With PET-OMat-S+D3(BJ) (machine-learned potential), we obtain for C5H5NTe3 (P-1) (remark: without LO-TO splitting) a highest zone-center phonon of 3042 cm⁻¹. With LDA, we obtain for GeF$_{4}$ (C2/c) (remark: doubtful) a hole mass (harmonic mean over directions) of 6.006 m_e. With GGA-PBEsol, we obtain for Ga5C3N (P63mc) a lowest optical phonon at the zone centre (negative if imaginary) of 47.97 cm⁻¹. Calculations on B$_{4}$P$_{3}$As (P3m1) ([11$\bar{2}$0], [1$\bar{1}$00] shear strain component = +1.2%) with GGA-PBEsol yield an energy relative to the unstrained cell of 0.887 meV/atom and a shear stress of 1.964 GPa. Calculations on β-acetonitrile (C$_{2}$H$_{3}$N) (Cmc2$_{1}$) (at 1 gigapascals) with rVV10 yield a volume of 9 Å³ per atom. Experimentally, C2H3N (Cmc21) at ambient pressure has a volume of 10.74 Å³/atom (206 K, diffraction). With LDA, we obtain for Mo$_{2}$NbVSe$_{8}$ (Pmm2) a density of states within about 0.4 eV of the Fermi level of 0.599 states/eV per atom and a largest spin moment on one atom of 0.000 μB. Calculations on SbS (P$\bar{3}$m1) (biaxially strained by +0.5% in the (0001) plane) with r2SCAN+D3(BJ) yield an energy relative to the unstrained cell of 0.363 meV/atom and a mean in-plane stress, positive in tension of 0.453 GPa. With GGA-PBEsol, we obtain for Hf$_{5}$Ni$_{3}$ (P4/mmm) a density of states within about 0.2 eV of the Fermi level of 0.887 states/eV per atom. With GGA-PBEsol, we obtain for ordered Ga$_{0.5}$In$_{0.5}$P$_{0.5}$As$_{0.5}$ (Pmm2) (at 1 gigapascals) a volume of 24 Å³ per atom. With HSEsol, we obtain for CsRbMgCrH$_{6}$ (P3m1) (↑↓↑↓ spin stacking of (0001) planes) a magnetic moment of 0.0 μB per atom. Calculations on Al$_{4}$N$_{2}$PSb (Cm) (lattice parameters set to Ga$_{4}$N$_{2}$PSb values) with rev-vdW-DF2 yield a density of states within about 0.2 eV of the Fermi level of 0.236 states/eV per atom. Calculations on ordered Sn$_{0.5}$Si$_{0.5}$O$_{2}$ (P312) (biaxially strained by +3% in the (0001) plane) with mBJ yield a calculated band gap of 4.5 eV.